1. Pb<sub>2</sub>Nb<sub>2</sub>O<sub>15</sub>Se<sub>4</sub> (C2/c), based on the r2SCAN crystal structure: LC-ωPBE computed least direct gap 8.97 eV
2. BaTm2CuO5 (Pnma): RPBE volume 14.0 Å³/atom; vs expt.: volume 13.39 Å³/atom (diffraction)
3. hexagonal La2O2S (P-3m1): r²SCAN+D3 formation energy -3.50 eV/atom; vs expt.: formation enthalpy -1724 kJ/mol (powder, average of compiled experimental values)
4. EuMg2Sb2 (P-3m1): LAK formation energy -0.75 eV/atom
5. elemental ruthenium: PBEsol bulk modulus 349 GPa; vs expt.: bulk modulus 320.8 GPa (298 K, isothermal)
6. V<sub>5</sub>Ge<sub>3</sub> (I4/mcm): PBEsol lattice constant a 9.467 Å, lattice constant c 4.778 Å; vs expt.: a = 9.55, c = 4.83 Å (W5Si3 type)
7. OsO2 (P42/mnm): MS2 formation energy -0.84 eV/atom; vs expt.: formation enthalpy -70.4 kcal/mol (298 K)
8. perovskite potassium trifluoronickelate (Pm-3m): r²SCAN formation energy -2.64 eV/atom
9. barium manganese trioxide (P6<sub>3</sub>mc): revPBE+D3 electronic permittivity 5.68
10. L12 PdCu3 (Pm-3m): r²SCANh lattice constant a 3.676 Å; vs expt.: a = 3.65 Å (L1_2)
11. cubic potassium trifluorocobaltate(II): vdW-DF3-opt2 spin moment of Co 2.46 μB; vs expt.: ordered moment 3.33 μB (powder, for Co, neutron diffraction)
12. bromargyrite (silver monobromide): PBE+D3 volume 23.5 Å³/atom; vs expt.: volume 24.04 Å³/atom (diffraction)
13. karrooite (magnesium dititanate): optB86b-vdW isotropic shear modulus 73.3 GPa, isotropic Young's modulus 192 GPa, isotropic Poisson's ratio 0.310, elastic constant C11 314 GPa, elastic constant C12 152 GPa, elastic constant C13 106 GPa; vs expt.: Young's modulus 241 GPa (polycrystal)
14. Bi<sub>3</sub>CsSe<sub>5</sub> (Pnma): HSE06 formation energy -0.62 eV/atom
15. zinc telluride: RPBE (remark: of the electrons alone, at long wavelengths) refractive index 2.98, birefringence 0.000; vs expt.: refractive index 2.7 (zincblende, 300 K)
16. GGG garnet: r²SCAN lattice constant a 12.386 Å; vs expt.: a = 12.384 Å (garnet, single crystal, Czochralski grown, slightly Gd-rich)
17. Cs2ZnGe3Se8 (P212121): vdW-DF-cx volume 29.4 Å³/atom; vs expt.: volume 30.14 Å³/atom (293 K, diffraction)
18. K2Sn2S5 (C2/c): HSE06 computed band gap 2.41 eV; vs expt.: band gap 2.36 eV (monoclinic)
19. hcp zinc metal (P6<sub>3</sub>/mmc): PBEsol longitudinal speed of sound 4.36 km/s, transverse speed of sound 2.43 km/s, Debye temperature 326 K; vs expt.: longitudinal speed of sound 4.17 km/s (298 K, rolled), transverse speed of sound 2.44 km/s (polycrystal, 295 K), Debye temperature 328 K (single crystal, from elastic constants, from low-temperature single-crystal elastic constants)
20. full-Heusler SnZrNi<sub>2</sub>: optB88-vdW longitudinal speed of sound 4.91 km/s, transverse speed of sound 2.27 km/s, Debye temperature 300 K; vs expt.: Debye temperature 318 K (Heusler)
21. BaHo2CuO5 (Pnma): BLYP volume 14.4 Å³/atom; vs expt.: volume 13.67 Å³/atom (diffraction)
22. GdRh2Si2 (I4/mmm): r²SCAN+D4 lattice constant a 4.036 Å, lattice constant c 9.982 Å; vs expt.: a = 4.042, c = 9.986 Å (ThCr2Si2-type tetragonal, powder X-ray diffraction)
23. NdPO4 (P21/c): RPBE isotropic shear modulus 45.2 GPa, isotropic Young's modulus 117 GPa, isotropic Poisson's ratio 0.293, elastic constant C11 213 GPa, elastic constant C12 68.1 GPa, elastic constant C13 74.4 GPa; vs expt.: shear modulus 61 GPa (polycrystal), Young's modulus 157 GPa (monazite)
24. Ba5(BO3)3F (Pnma): BLYP volume 17.4 Å³/atom; vs expt.: volume 16.12 Å³/atom (293 K, diffraction)
25. cubic V<sub>2</sub>MnO<sub>4</sub>: optB88-vdW computed band gap 0.00 eV
26. cubic caesium silver bismuth bromide: r²SCAN0 (remark: the highest polar mode's) TO phonon at Γ 136 cm⁻¹
27. MAX-phase V<sub>2</sub>GeC: SCAN formation energy -0.55 eV/atom
28. MnCu<sub>6</sub>La<sub>4</sub>S<sub>10</sub> (P-1): LDA computed least direct gap 0.94 eV
29. rutile-type chromium(IV) oxide: PBE+D3 net magnetic moment 0.67 μB/atom; vs expt.: saturation moment per atom 0.677 μB (extrapolated to 0 K)
30. Pd3Pb (Pm-3m): PBE lattice constant a 4.111 Å; vs expt.: a = 4.035 Å (L1_2)
31. rock-salt calcium monotelluride: revPBE+D3 lattice constant a 6.265 Å; vs expt.: a = 6.35 Å (NaCl type, 298 K)
32. CaZn2 (Imma): PBE+D3 bulk modulus 51 GPa